Q: What does HSE06+D3(BJ) give for InZn3GaSe6 [R3m]?
A: The cell volume per atom is 23.0 Å³/atom.

Task: estimate the DFT-r2SCAN result for ordered LiIn0.5Ga0.5S1.5Se0.5 [P1].
Answer: formation enthalpy -1.15 eV per atom

Q: What does optB88-vdW+U+SOC give for Nd2AuZnSi2 [P-6m2] (at 2 GPa)?
A: The mean density of states in a window of roughly ±0.2 eV centred on EF is 0.664 states/eV per atom, the highest spin moment of any atom is 2.900 Bohr magnetons and the maximum absolute site-resolved orbital moment m_orb is 1.407 Bohr magnetons.

Q: What does rVV10 give for HfZrTiS6 [Cm] (remark: without LO-TO splitting)?
A: The highest-frequency Γ mode without LO–TO splitting is 334 cm^-1.

Q: What does LAK give for IrRh [P-6m2]?
A: The cell volume per atom is 14.6 Å³/atom.

Task: estimate the DFT (LDA) result for 3C-AlN (-3% uniaxial strain along [110]).
Answer: strain energy 10.16 meV per atom and σ_uniaxial (tensile > 0) -10.58 GPa

Q: What does PET-MAD-S 1.6+D3(BJ) (machine-learned potential) give for 2H-WS2 [P63/mmc] (+2.25% shear strain between [0001] and [1-100]) (remark: without LO-TO splitting)?
A: The highest-frequency Γ mode without LO–TO splitting is 424 cm^-1.
In the lab, WS2 (P63/mmc) shows a highest zone-centre phonon of 438 cm⁻¹ (at 300 K, by infrared reflectance, on a pressed pellet).

Task: estimate the TM result for ScPtNiGa [P-6m2].
Answer: mean density of states in a window of roughly ±0.2 eV centred on EF 0.669 states/eV per atom

Q: What does SCAN give for Heusler TaCo2Al?
A: The formation enthalpy is -0.60 eV per atom.

Q: What does PET-MAD-S 1.6+D3(BJ) (machine-learned potential) give for ZnMoN2 [P63/mmc]?
A: The G_Hill is 135.1 GPa, the VRH Young's modulus is 350.2 GPa, the elastic constant C11 is 566.4 GPa, the elastic constant C12 is 181.8 GPa, the elastic constant C13 is 148.3 GPa and the elastic constant C33 is 503.2 GPa.

Q: What does DFT (LDA) give for ordered Rb2Te0.5Se0.5 [P4/mmm]?
A: The G_Hill is 6.50 GPa, the VRH Young's modulus is 17.22 GPa, the elastic constant C11 is 24.72 GPa, the elastic constant C12 is 12.57 GPa and the elastic constant C13 is 11.73 GPa.

Task: estimate the LDA+SOC result for Ta2WIr [Fm-3m].
Answer: cell volume per atom 15.9 Å³/atom

Task: estimate the DFT (LDA) result for Pb3Sb2S4Te2 [R-3m].
Answer: bulk modulus B 49 GPa

Q: What does DFT-PBEsol give for Ti2TaSn [Ama2]?
A: The formation enthalpy is -0.26 eV per atom.

Task: estimate the HSE06+D3(BJ) result for CaCl2 [R-3m].
Answer: cell volume per atom 26.7 Å³/atom
As measured, CaCl2 (Pnnm) has a volume of 28.09 Å³/atom (diffraction).

Task: estimate the DFT-PBEsol result for Ti6GaAs2 [P-62m] (remark: doubtful).
Answer: resistivity ρ at 300 K 36.3 micro-ohm cm